cubic VFeSb, at the lattice parameters of NbFeSb | SevenNet-l3i5 (machine-learned potential) (remark: without LO-TO splitting) | highest optical phonon frequency at Γ 208 cm^-1
RhCo₄ (I4/mmm) | MACE-MPA-0 (machine-learned potential) (remark: without LO-TO splitting) | highest optical phonon frequency at Γ 226 cm^-1
S (P3₂21), (0001)-plane biaxial strain: +1.5% | r2SCAN+D3(BJ) (remark: without LO-TO splitting) | highest optical phonon frequency at Γ 508 cm^-1; vs observed: unstrained S (Fddd): highest zone-centre phonon = 476.8 cm⁻¹ (vibrational spectroscopy below 20 K)
HfCoSi₄ (Amm2) | PET-OMat-S (machine-learned potential) (remark: without LO-TO splitting) | highest optical phonon frequency at Γ 412 cm^-1
ordered Ca₀.₅Sr₀.₅SnO₃ (P4/mmm), P = 4 GPa | DFT (PBEsol) (remark: without LO-TO splitting) | highest optical phonon frequency at Γ 842 cm^-1
B2 CuPd, (001)-plane biaxial strain: +1% | SevenNet-0 (machine-learned potential) (remark: without LO-TO splitting) | highest optical phonon frequency at Γ 193 cm^-1
ZrRuCoSi2 (I-4m2) | PET-OMat-S (machine-learned potential) (remark: without LO-TO splitting) | highest optical phonon frequency at Γ 490 cm^-1
ordered LiTa₀.₅Nb₀.₅O₃ (Fm3̄m) | DFT (PBE) (remark: without LO-TO splitting) | highest optical phonon frequency at Γ 953 cm^-1
cubic spinel CdIn₂O₄ | DFT (PBEsol) (remark: without LO-TO splitting) | highest optical phonon frequency at Γ 584 cm^-1
B20 CoGe, P = 15 GPa | DFT-LDA (remark: without LO-TO splitting) | highest optical phonon frequency at Γ 334 cm^-1
Sn₃PtS₈ (R3̄m), (0001)-plane biaxial strain: +0.8% | PET-OMAD-S (machine-learned potential) (remark: without LO-TO splitting) | highest optical phonon frequency at Γ 324 cm^-1
ordered Sc₀.₅In₀.₅N (P4/mmm), ε = +3% along [001], all other strain components zero | DFT (PBEsol) (remark: without LO-TO splitting) | highest optical phonon frequency at Γ 456 cm^-1